- GeAs2S2Te2 (Imm2), at 4 GPa: PET-MAD-S 1.6 (machine-learned potential) volume 23.3 Å3/atom
- SrCaTi2O6 (Fm-3m): rigid-ion Morse (force field) volume 11.7 Å3/atom
- fluorite-type CoSi2 (Fm-3m): optB88-vdW volume 13.1 Å3/atom; vs measured: volume = 12.87 Å³/atom (diffraction)
- WTa3S3Se5 (Pm): PBE+D3(BJ) volume 20.1 Å3/atom